{"formula": "Cu3Au-type PdCu3", "xc": "WC", "average DOS within approximately ±0.2 eV of the Fermi level [states/eV per atom]": 0.378, "mean carrier speed at the Fermi energy [10⁵ m/s]": 6.210}
{"formula": "γ′-Ni3Al", "xc": "LDA", "remark": "doubtful: the smearing may have much effect on the result", "average DOS within approximately ±0.2 eV of the Fermi level [states/eV per atom]": 1.139, "mean carrier speed at the Fermi energy [10⁵ m/s]": 2.133, "maximum local spin moment [μ_B]": 0.003, "expt.": "ordered moment 0.075 μB (cubic Cu3Au type (L1_2), for Ni, magnetisation)"}
{"formula": "TiPtSi2", "sg": "Pmn21", "xc": "optB88-vdW", "average DOS within approximately ±0.2 eV of the Fermi level [states/eV per atom]": 0.427}
{"formula": "ordered Hf0.5Ti0.5N", "sg": "P-6m2", "case": "-3% isotropic strain within the (10-10) plane", "xc": "PBE", "average DOS within approximately ±0.2 eV of the Fermi level [states/eV per atom]": 0.654, "spin polarization around the Fermi energy [%]": 11.19, "maximum local spin moment [μ_B]": 0.254}